When tetragonal CuN2RbTi (P-4m2) (+3% strain applied along the [100] axis) is calculated with HSE06, the theoretical band gap is 1.6 eV.
We ran HSE06+D3(BJ) on monoclinic C2SiTi (Cm) (under 1.5 GPa) and found that its theoretical minimum vertical band gap is 1.698 eV.
When LaBiTi2O6 (P3m1) (at 2.5 GPa) is calculated with CHGNet 0.3.0 (machine-learned potential), the volume is 13 Å³/atom.
When monoclinic H2InO4Ti (Pm) is calculated with MACE-MPA-0 (machine-learned potential), the B0 is 112 GPa.
When CsCl-type AlRu ((001) in-plane biaxial strain of +1.2%) is calculated with revTPSS, the density of states within about 0.2 eV of the Fermi energy is 0.793 states/eV per atom, the average Fermi velocity is 5.531 10⁵ m/s, the strain energy per atom is 4.153 meV/atom and the avg. in-plane stress (+ = tension) is 4.122 GPa.
We ran PET-OMat-S+D3(BJ) (machine-learned potential) on Al3As2Sb (C222) and found that its B0 is 66 GPa.
We ran PBE on cubic GeO6Sr2Ti (Fm-3m) and found that its theoretical minimum vertical band gap is 2.728 eV.
When tetragonal Cd2Te3Zn (I-4m2) is calculated with PBEsol, the lowest zone-centre optic mode frequency (negative when imaginary) is 29.39 cm^-1.
We ran PBEsol on orthorhombic Ag2BaTe4Zr (Cmm2) (remark: doubtful: it includes the strain energy of another functional's geometry) and found that its formation energy per atom is -0.7 eV/atom.
When HfZr (P-6m2) is calculated with LDA, the density of states within about 0.2 eV of the Fermi energy is 0.925 states/eV per atom and the average Fermi velocity is 3.143 10⁵ m/s.
When tetragonal Co2NiSi6 (I4/mmm) (-1% strain applied along the [110] axis) is calculated with PET-OMAD-S (machine-learned potential), the strain energy per atom is 0.635 meV/atom and the σ (uniaxial, tension positive) is -1.670 GPa.
When monoclinic AlAs4Ga2In (Pm) is calculated with GW (G0W0@PBEsol), the theoretical minimum vertical band gap is 1.163 eV.
When orthorhombic AgLiNbZr (Pmm2) is calculated with SevenNet-l3i5 (machine-learned potential), the lowest zone-centre optic mode frequency (negative when imaginary) is -68.80 cm^-1.
When rhombohedral MoO12Te3 (R-3) ((0001) in-plane biaxial strain of +1%) is calculated with PBE, the effective mass of electrons is 0.64 m₀.
When tetragonal Al2Cu2O6Sr (I4/mcm) is calculated with PBE (remark: doubtful: the gap is so narrow that the bands may be crossed or inverted), the theoretical minimum vertical band gap is 0.265 eV.
When GeSiO4 (P321) (at 3 GPa) is calculated with SevenNet-l3i5 (machine-learned potential), the volume is 16 Å³/atom.
When tetragonal CNNbTa (P4/mmm) ((100) in-plane biaxial strain of +1.2%) is calculated with r2SCAN, the density of states within about 0.2 eV of the Fermi energy is 0.389 states/eV per atom, the average Fermi velocity is 8.626 10⁵ m/s, the strain energy per atom is 5.743 meV/atom and the avg. in-plane stress (+ = tension) is 7.157 GPa.
We ran GLLB-SC on SnSiS2Se2 (C2) (+4.5% biaxial strain in the (001) plane, other dimensions held) and found that its theoretical band gap is 3.1 eV.
When a 2D sheet of Bi2GeSe2Te2 is calculated with PBE (remark: doubtful: the gap is so narrow that the bands may be crossed or inverted), the theoretical band gap is 0.1 eV.
When orthorhombic ordered Si2.5Ge0.5C2 (Imm2) is calculated with PET-OMat-S (machine-learned potential), the volume is 12 Å³/atom.
We ran PET-OMAD-S (machine-learned potential) on a 2D sheet of SSeSn and found that its lowest zone-centre optic mode frequency (negative when imaginary) is -84.66 cm^-1.
We ran GFN1-xTB (tight binding) on monoclinic Al8As10GaIn (Cm) and found that its volume is 22 Å³/atom.
We ran r²SCAN+rVV10 on WMo3SeTe7 (P3m1) (-1.5% biaxial strain in the (0001) plane) (remark: doubtful) and found that its harmonic mean of the directional hole effective masses is 1.841 m₀.
When monoclinic Cu7InO4 (P2/m) is calculated with PBE0, the theoretical band gap is 1.6 eV.
We ran vdW-DF-cx on monoclinic ordered WS1.25Se0.75 (Pm) (remark: doubtful: it includes the strain energy of another functional's geometry) and found that its formation energy per atom is -0.8 eV/atom.
We ran WC on trigonal Te (P3_221) (+0.8% strain applied along the [11-20] axis) and found that its volume is 32 Å³/atom. Experiment gives unstrained Te (P3121) a volume of 34.00 Å³/atom (diffraction).
When rhombohedral Pt4Y3 (R-3) is calculated with PET-OMat-S (machine-learned potential), the B0 is 111 GPa.
When cubic AlCo (P2_13) (+1% [001] uniaxial strain, lateral dimensions fixed) is calculated with EAM (force field), the strain energy per atom is 0.332 meV/atom and the σ (uniaxial, tension positive) is 0.969 GPa.
When trigonal B2In2N3P (P3m1) is calculated with LDA, the density of states within about 0.2 eV of the Fermi energy is 0.277 states/eV per atom.
When tetragonal CaO6PbZr2 (P4/mmm) is calculated with PBE, the lowest zone-centre optic mode frequency (negative when imaginary) is -152.9 cm^-1.
We ran WC on trigonal C3Ge3Si5Ta (P3m1) and found that its density of states within about 0.4 eV of the Fermi energy is 0.266 states/eV per atom.
When monoclinic IrPdPt2Si4 (Pm) ((001) in-plane biaxial strain of -1%) is calculated with r2SCAN, the density of states within about 0.2 eV of the Fermi energy is 0.223 states/eV per atom, the strain energy per atom is 3.022 meV/atom and the avg. in-plane stress (+ = tension) is -3.343 GPa.